crystal & symmetry & case & method & remark & result & measured \\
\hline
trigonal Mg$_2$Al$_2$Te$_5$ & #164 & - & rev-vdW-DF2 & - & theoretical direct band gap 0.741 eV & - \\
orthorhombic Hf$_2$MoC$_2$N & #44 & - & r2SCAN+SOC & - & volume per atom 11.5 A^3/atom & - \\
trigonal NaCaScF$_6$ & #143 & on the lattice of NaCaYF6 & HSE06+BSE & - & exciton binding energy (lowest direct state) 2.463 eV; first bright exciton energy E$_X$ 6.309 eV; refractive index at λ = 589 nm from the Bethe–Salpeter equation 1.611 & - \\
tetragonal Ti$_8$Mn$_3$Ag & #123 & - & LDA & - & theoretical E$_{gap}$ 0.00 eV & - \\
tetragonal SnTe$_3$ & #129 & - & PBEsol & - & DOS within ~0.2 eV of E$_F$ 0.467 states/eV per atom & - \\
tetragonal Hf$_5$MoNi$_4$ & #123 & on the lattice of Hf5MoRu4 & HSE06 & - & theoretical E$_{gap}$ 0.00 eV & - \\
rhombohedral bismuth nickel oxide (BiNiO$_3$) & #160 & - & r²SCAN & - & theoretical E$_{gap}$ 0.00 eV & BiNiO3 (triclinic distorted perovskite, P-1): band gap 1.1 eV (powder, soft X-ray emission and absorption) \\
hexagonal MoTaS$_2$Se$_2$ & #187 & +1.6% biaxial strain in the (0001) plane, other dimensions held & r2SCAN+D3(BJ) & - & average nearest-neighbor distance ⟨d$_{NN}$⟩ 2.508 Å; min. Ta–1NN distance 2.478 Å; distance from tantalum to the furthest atom in its first coordination sphere 2.478 Å & - \\
cubic MgPt$_4$Ag & #216 & - & HSE06 & doubtful & DOS within ~0.2 eV of E$_F$ 0.369 states/eV per atom & - \\
rhombohedral GaCoF$_6$ & #148 & at 2.5 GPa & PBEsol & - & total magnetic moment per atom 0.50 μ_B/atom & - \\
tetragonal TiNbN$_2$ & #123 & +0.8% biaxial strain in the (001) plane & PET-MAD-S 1.6 (machine-learned potential) & - & strain energy per atom 2.481 meV atom⁻¹; mean in-plane stress σ$_∥$ (positive = tensile) 4.774 GPa & - \\
monoclinic PdNiSi$_2$ & #11 & at 6 GPa & LDA & - & DOS within ~0.2 eV of E$_F$ 0.311 states/eV per atom & - \\
cubic silver tetracyanoborate (AgBC$_4$N$_4$) & #215 & -0.8% biaxial strain in the (001) plane & r2SCAN+rVV10 & - & median energy of optical excitations 8.269 eV & - \\
trigonal Ir$_2$Co$_7$Ni & #156 & at 10 GPa & LDA & - & DOS within ~0.2 eV of E$_F$ 1.151 states/eV per atom; DOS spin polarization near E$_F$ -6.63 %; highest spin magnetic moment among all atomic sites 1.572 Bohr magnetons & - \\
orthorhombic InAl$_4$Sb$_5$ & #44 & - & PBEsol & - & formation energy from the elements -0.12 eV per atom & - \\
orthorhombic Rb$_2$I$_3$BrF$_2$ & #25 & - & PET-MAD-S 1.6+D3(BJ) (machine-learned potential) & - & volume per atom 33.0 A^3/atom & - \\
rhombohedral KBe$_2$BO$_3$Br$_2$ & #155 & - & r²SCAN & - & orientationally averaged effective hole mass (harmonic average) 1.567 mₑ & - \\
TaFe & Pm-3m & spins parallel & PBEsol & - & volume per atom 13.9 A^3/atom & - \\
InSbSSe2 & P3m1 & +1% uniaxial strain along [11-20], other dimensions held & r2SCAN+D3(BJ) & - & photon energy at which the absorption coefficient reaches 10 μm⁻¹ 1.762 eV; reflectance R at λ = 589 nm 48.06 %; real refractive index (589 nm) 4.611; k at 589 nm 2.007; real refractive index (193 nm) 1.056; k at 193 nm 1.622 & - \\
monoclinic Fe$_6$Al$_2$GaB$_6$ & #12 & - & SevenNet-0 (machine-learned potential) & - & formation energy from the elements -0.41 eV per atom & - \\
monoclinic BaCaV$_2$O$_7$ & #5 & - & HSE06 & - & incompressibility 66 GPa & - \\
trigonal SnReS$_4$ & #156 & - & rVV10 & - & formation energy from the elements -0.34 eV per atom & - \\
KH2PO3S & Cm & - & PBEsol & - & volume per atom 14.1 A^3/atom & volume 14.40 Å³/atom (293 K, diffraction) \\
chalcopyrite magnesium silicon nitride & #122 & -2.4% biaxial strain in the (001) plane & PBEsol & - & ε(0) 8.5 & unstrained MgSiN2 (Pna21): static permittivity 9.5 (powder) \\
rhombohedral InScZnO$_4$ & #160 & +2% biaxial strain in the (0001) plane, other dimensions held & WC & - & orientationally averaged effective hole mass (harmonic average) 0.648 mₑ; strain energy per atom 11.97 meV atom⁻¹; mean in-plane stress σ$_∥$ (positive = tensile) 7.313 GPa & - \\
Cu4Zn2SnGeSe8 & C2 & at 1.5 GPa & PET-OMAD-S (machine-learned potential) & - & volume per atom 21.5 A^3/atom & - \\
monoclinic C$_4$H$_9$PO$_4$Se & #7 & - & r2SCAN+D3(BJ) & - & theoretical E$_{gap}$ 4.05 eV & - \\
tetragonal HfZrPd$_{12}$In$_2$ & #139 & - & WC & - & DOS within ~0.4 eV of E$_F$ 0.464 states/eV per atom & - \\
Pb2SeTe & Pmn21 & - & vdW-DF-cx & - & volume per atom 32.0 A^3/atom & - \\
spinel CuCr$_2$Te$_4$ & - & spins up-up-down-down & PBEsol & - & average nearest-neighbor distance ⟨d$_{NN}$⟩ 2.560 Å & - \\
trigonal W$_5$MoN$_6$ & #156 & - & HSE06 & - & formation energy from the elements 0.04 eV per atom & - \\
orthorhombic stannous telluride (SnTe) & #62 & +2.4% biaxial strain in the (100) plane & rev-vdW-DF2 & - & strain energy per atom 7.912 meV atom⁻¹; mean in-plane stress σ$_∥$ (positive = tensile) 1.559 GPa & - \\